Calculated properties

1. MnFeAl2 (space group I4/mmm), double counting: fixed, bands: r2scan, kelvin: 600: r²SCAN+DMFT at 600 K with a fixed double counting magnetic-ion character at the poorer band edge in DMFT, set to 0 if gapless or if a wide band determines the gap 0.00 %
2. tetragonal spinel copper(II) ferrite: r²SCAN+U ΔHf -1.36 eV/atom; vs experiment: CuFe2O4 (phase not stated): formation enthalpy = -231.35 kcal/mol, or -1.4332 eV/atom (298 K)
3. Ba4Sr2Sn3Tc3O18 (space group P4/mbm): HSE06 ΔHf -2.25 eV/atom
4. TiSbTe4 (space group P2/c): r²SCAN+rVV10 theoretical density 6.19 g cm⁻³, decomposition energy (negative if stable) 57 meV atom⁻¹, crystal binding energy relative to isolated atoms 3.37 eV/atom, density of states at the Fermi level 0.46 per eV per atom
5. YbMg11Ni4O16 (space group I4/mmm): r2SCAN ΔHf -2.52 eV/atom
6. pyrochlore Lu2V2O7 (space group Fd-3m): r²SCAN+U fit to orders magnon bandwidth from energy mapping 59 meV, Curie–Weiss temperature ΘCW from exchange parameters fitted to magnetic orderings 86 K, mean-field estimate of the Curie point from Jij fitted to spin-configuration energies 86 K, spin stiffness D (fit to magnetic orderings) 103 meV Å²; vs experiment: Curie-Weiss temperature = 97.4 K (from the high-temperature magnetic susceptibility, on a powder)
7. potassium monoxide (space group P42/mnm): r2SCAN theoretical density 2.03 g cm⁻³, decomposition energy (negative if stable) 73 meV atom⁻¹, crystal binding energy relative to isolated atoms 2.61 eV/atom; vs experiment: K2O (Fm-3m): cohesive energy = 188.8 kcal/mol, or 2.729 eV per atom (experimental atomization energy per formula unit); K2O (cubic, Fm-3m): density = 2.32 g/cm³ (293 K, listed as specific gravity)
8. magnesium metasilicate ilmenite, (0001) face: r2SCAN ionization potential 5.22 eV
9. ruthenarsenite (ruthenium monoarsenide): r²SCAN+rVV10 largest atom-resolved magnetic moment 0.32 Bohr magnetons, saturation magnetisation μ_0M_s 0.00 T, spin polarization ratio at the Fermi energy (absolute value) 0.00 %, energy by which FM order is favored over the best competing order -13.1 meV per magnetic atom
10. MgTi4V7O16 (space group R-3m), (10-11) face: r²SCAN+U γ_surf 1.59 J/m2
11. Na2RhH2 (space group I4/mmm), double counting: fixed, bands: r2scan, kelvin: 600: r²SCAN+DMFT at 600 K with a fixed double counting magnetic-ion character at the poorer band edge in DMFT, set to 0 if gapless or if a wide band determines the gap 0.00 %
12. TiVSiO5 (space group C2/c): r²SCAN+U cell volume per atom 11.4 A^3/atom